DFT results

According to RPA@PBEsol, RhPt (Pm-3m) (remark: doubtful: it includes the strain energy of another functional's geometry) has a formation energy per atom of 0.2 eV atom⁻¹.
At the vdW-DF-cx level, Zr$_{3}$Rh$_{2}$Cu (P4/mmm, no. 123) shows a near-Fermi-level density of states (DOS, window half-width ≈ 0.4 eV) of 0.877 states/eV per atom.
According to DFT (PBEsol), ordered Mo$_{0.5}$W$_{0.5}$O$_{3}$ (Cmm2, no. 35) has a calculated E$_{g}$ of 1.1 eV.
According to DFT (r2SCAN), scandium(III) oxide (Sc$_{2}$O$_{3}$) (R-3, no. 148) (remark: without LO-TO splitting) has a highest phonon wavenumber at q = 0 (without LO–TO splitting) of 656 cm^-1. When Sc2O3 (Ia-3) is measured, the highest zone-centre phonon is 669 cm⁻¹ (powder, Raman).
At the AFQMC level, Rb2Cu2SSe (Amm2) shows a cohesive energy (E$_{coh}$) of 3.256 eV atom⁻¹.
According to r²SCAN+rVV10, ordered VNiGe$_{0.5}$Si$_{0.5}$ (P4mm, no. 99) has a formation energy per atom of -0.4 eV atom⁻¹.
At the DFT (r2SCAN) level, Pd$_{3}$Cu (I4/mmm, no. 139) shows a basal-plane resistivity due to electron-phonon scattering at room temperature of 12.73 μΩ-cm, a ρ$_{ph}$(300 K) along c of 25.25 μΩ-cm, an electron-phonon coupling constant λ of 0.407 and an electronic MFP λ$_{e}$ (T = 300 K) of 10.40 nm.
At the hybrid DFT (HSE06) level, ReAlB$_{4}$ (P6/mmm, no. 191) shows a single-crystal elastic constant C33 of 528.9 GPa, a single-crystal elastic constant C44 of 45.55 GPa and a Hill-averaged Poisson ratio of 0.306.
According to OFR2, Ca2MgF6 (I4/mmm) has a formation energy per atom of -3.6 eV atom⁻¹.
According to DFT (PBEsol), TiRuO$_{3}$ (R-3, no. 148) has a bulk modulus B of 247 GPa.
According to hybrid DFT (HSE06), KAuSe$_{2}$ (P4/mbm, no. 127) has a lowest zone-centre optic mode frequency (negative when imaginary) of 15.19 cm^-1.
At the DFT (PBEsol) level, ordered Ba$_{0.5}$Sr$_{0.5}$Bi$_{5}$ (C2/m, no. 12) (+4.5% shear strain between [010] and [100]) shows a near-Fermi-level density of states (DOS, window half-width ≈ 0.4 eV) of 0.521 states/eV per atom and a τ of 0.545 GPa.